Simulation summary

We ran r2SCAN with independent particles and r2SCAN's gap on chalcopyrite GaAs0.5P0.5 and found that its ε∞ (IPA) is 10.46 and its polarization-dependent absorption edge shift is 0.02 eV.
When La4H9 (space group I4/mmm) is calculated with r2SCAN+rVV10, the total magnetic moment per atom is 0.0 μB/atom.
We ran r²SCAN on MnCoNiGe (space group F-43m) and found that its total magnetic moment per atom is 1.5 μB/atom. Measurements on MnCoNiGe (alloy, Fm-3m) find a saturation moment per atom of 1.025 μB (5 K, magnetisation isotherm to 50 kOe).
We ran r²SCAN on Li2Pt2Sn (space group P3m1) and found that its formation energy per atom is -0.6 eV per atom.
We ran r2SCAN, of the electrons alone, at long wavelengths on RbAlSiO4 (space group Pna21) and found that its refractive index is 1.544 and its Δn is 0.005. Measurements on it find a refractive index of 1.526 (at 589 nm, along c).
When CsCl-type LuPd is calculated with r²SCAN, the formation energy per atom is -0.9 eV per atom.
We ran GGA-PBE on Bi2CdS4 (space group Fd-3m) and found that its hole DOS mass is 4.491 m_e and its energy separation to the next band at the valence band maximum is 0.00 eV.
When In2MoS2 (space group P-6m2) is calculated with r2SCAN+rVV10, the crystal density is 6.10 g/cm³, the E_hull (compound itself excluded from the hull) is 16 meV/atom, the cohesive energy (E_coh) is 4.07 eV per atom and the total density of states (TDOS) at EF is 0.22 per eV per atom.
When LaYO2Te (space group P4/nmm) (temperature: 300) is calculated with Boltzmann equation in r2SCAN, the directionally averaged lattice thermal conductivity κL at 300 K from the r2SCAN phonon BTE is 4.75 W m⁻¹ K⁻¹.
We ran DD-r2SCANH with spin-orbit coupling on ordered TlI0.5Br0.5 (space group R-3m) and found that its offset of the lowest direct gap above the band gap computed with DD-r²SCANH is 0.00 eV.
When ZrNBr (space group Pmmn) is calculated with r2SCAN+rVV10, the mean atomic volume is 21 A^3/atom. Measurements on it find a volume of 21.37 Å³/atom (diffraction).
When copper ditelluride (CuTe2) (space group P-3m1) is calculated with r2SCAN+rVV10, from the Fermi surface, the average Drude plasma frequency is 7.47 eV.
We ran r²SCAN on LiPtO2 (space group C2/m) and found that its mean atomic volume is 11 A^3/atom.
We ran r²SCAN on wurtz-stannite Ag2CdGeS4 and found that its calculated Kane energy at the minimum direct band gap is 1.33 eV.
When Tl2InTe2Se2 (space group P-4m2) is calculated with r2SCAN+rVV10, the formation energy per atom is -0.4 eV per atom.
When K2MgBr2Cl2 (space group I4/mmm) is calculated with the Bethe-Salpeter equation (on r2SCAN's bands), the total oscillator strength f_tot of the first bright exciton is 4.03 per nm³, the exciton singlet–triplet splitting is 142.9 meV, the polarization-maximized oscillator strength of the lowest bright excitonic transition is 6.0 per nm³, the BSE binding energy of the lowest singlet exciton is 0.842 eV, the energy separation from S1 to the first bright excitonic state is 0.000 meV and the energy difference ΔE between the first non-dark singlet state and the lowest singlet state is 0.000 meV.
When La2MgGeO6 (space group Fm-3m) is calculated with r²SCAN, the calculated band gap Eg is 3.9 eV.
We ran r²SCAN on Ba3In2MoO9 (space group P-3m1) (remark: without LO-TO splitting) and found that its highest optical phonon frequency at Γ is 789 cm^-1.
When KMgP (space group P4/nmm) is calculated with r2SCAN+rVV10, the crystal density is 2.13 g/cm³, the E_hull (compound itself excluded from the hull) is -173 meV/atom and the cohesive energy (E_coh) is 2.92 eV per atom.
When LuBN (space group Cmcm) (wavelength: 633, thickness: 10) is calculated with GGA-PBE, the smallest principal plasma frequency ħω_p is 3.21 eV, the width of the transparency window above the lowest plasmon is 0.00 eV, the R(633 nm) is 15 %, the localised surface plasmon Q factor (−ε1/ε2) for 633 nm light is 0.00, the L* is 53 and the colour coordinate a* is -6.
We ran r2SCAN+rVV10 on ZnGeSe2 (space group P3m1) and found that its total magnetic moment per atom is 0.0 μB/atom.
When IrPS (space group Pmn21) is calculated with r²SCAN, the formation energy per atom is -0.8 eV per atom.
We ran r2SCAN+D4 on HgScSI (space group Pmmn) and found that its calculated lowest direct bandgap is 0.84 eV.
We ran r2SCAN+rVV10 on K2TeSe2 (space group Cmc21) and found that its formation energy per atom is -1.0 eV per atom.
When NbO2I (space group P21/m) is calculated with HSE06+D3, the calculated band gap Eg is 1.7 eV.
We ran PBE0 on Mg2ZnTeO6 (space group P1) and found that its mean atomic volume is 11 A^3/atom.
We ran GGA-PBEsol on Sc2RuPd (space group Fm-3m) and found that its lowest principal resistivity ρ_min at 300 K (phonon scattering only) is 4.98 μΩ-cm, its maximum-to-minimum directional resistivity ratio is 1.00, its electron-phonon resistivity at 77 K in the Ziman approximation is 0.70 μΩ-cm, its phonon-limited TCR at 300 K is 0.37 % per K, its Drude relaxation time at 300 K is 53.6 fs and its plasma frequency (PBEsol) is 4.28 eV.
When CaSnSe2 (space group I41/amd) is calculated with r2SCAN+rVV10, the total magnetic moment per atom is 0.0 μB/atom.
When HfBe5 (space group P6/mmm) is calculated with r²SCAN, the r2SCAN electron-phonon resistivity at 300 K in the lowest-resistivity direction is 26.64 μΩ-cm.
We ran r²SCAN on NaSn4 (space group I4/m) and found that its formation energy per atom is 0.0 eV per atom.
We ran r²SCAN on CsZn4P3 (space group P4/mmm) (remark: without LO-TO splitting) and found that its highest optical phonon frequency at Γ is 319 cm^-1.
We ran anisotropic Eliashberg theory in PBEsol on NaCaPdH6 (space group F-43m) and found that its Tc (aniso. Eliashberg) is 3.7 K.